SiC (space group P-6m2, #187) by DFT (PBE) -> density of states N(E) averaged over approximately EF ± 0.2 eV 0.277 states/eV per atom, average vF 10.92 10⁵ m/s
PtAgCu2 (space group R-3m, #166), under uniaxial strain of +0.8% in the [0001] direction by DFT (PBE) -> density of states N(E) averaged over approximately EF ± 0.2 eV 0.372 states/eV per atom, uniaxial tensile stress (negative in compression) 1.440 GPa
ordered Cd0.2Zn0.8S (space group R3m, #160), -1.2% (0001) biaxial strain by DFT (PBEsol) -> strain component in the direction normal to (0001) 0.817 %
ordered NbTe1.5Se0.5 (space group P3m1, #156) by DFT (PBE) (remark: doubtful: it includes the strain energy of another functional's geometry) -> heat of formation -0.49 eV atom⁻¹
PtPdTe2Se2 (space group Pm, #6), under uniaxial strain of +2.4% in the [010] direction by MACE-MPA-0 (machine-learned potential) -> strain energy per atom 3.310 meV atom⁻¹, uniaxial tensile stress (negative in compression) 1.923 GPa
PtPd3Ge2Si2 (space group Pm), at 6 GPa by LAK -> density of states N(E) averaged over approximately EF ± 0.2 eV 0.222 states/eV per atom
ordered GaP0.5As0.5 (space group P3m1, #156), P3m1 ordering, 33% unlike pairs by GFN1-xTB (tight binding) -> energy difference ΔE with respect to the P3m1 arrangement having 17% dissimilar-atom pairs -2.346 meV atom⁻¹
VCl3, two-dimensional (2D) nanosheet, both in-plane lattice constants changed by +4.5% by r2SCAN meta-GGA -> density of states N(E) averaged over approximately EF ± 0.2 eV 0.576 states/eV per atom, spin polarisation of the electronic states near the Fermi level 100 %, maximum site-projected spin moment 1.951 μB
YNbO4 (space group P-4m2, #115), at 4 GPa by revTPSS (remark: doubtful) -> harmonic average of the effective mass of holes over crystal directions 1.338 m0
YScAl4N6 (space group Cm, #8) by PET-OMAD-S (machine-learned potential) -> cell volume per atom 11.9 Å³ per atom
YBiAl2O6 (space group R32, #155) by DFT (PBE) -> cell volume per atom 10.7 Å³ per atom
NiF2 (space group R-3m, #166), at 3 GPa by DFT-LDA -> cell volume per atom 10.1 Å³ per atom; vs lab value: NiF2 (P42/mnm) at ambient pressure: volume = 11.11 Å³/atom (diffraction)
WP (space group P-6m2, #187) by CHGNet 0.3.0 (machine-learned potential) -> cell volume per atom 14.4 Å³ per atom; vs lab value: WP (Pnma): volume = 14.39 Å³/atom (diffraction)
MoRuSi (space group P-62m, #189) by PET-OMat-S (machine-learned potential) -> arithmetic mean of the Voigt and Reuss shear moduli 103.3 GPa, Hill Young's modulus EH 271.2 GPa, elastic modulus C11 401.7 GPa, elastic modulus C12 158.9 GPa, elastic modulus C13 180.6 GPa, elastic modulus C33 333.9 GPa
CoGa2Te4 (space group P-42m, #111) by DFT-LDA -> net magnetic moment μ 0.00 μB per atom
Mn2Co2N (space group Cmmm) by r2SCAN meta-GGA -> density of states N(E) averaged over approximately EF ± 0.2 eV 0.644 states/eV per atom, spin polarisation of the electronic states near the Fermi level -32.28 %, maximum site-projected spin moment 2.960 μB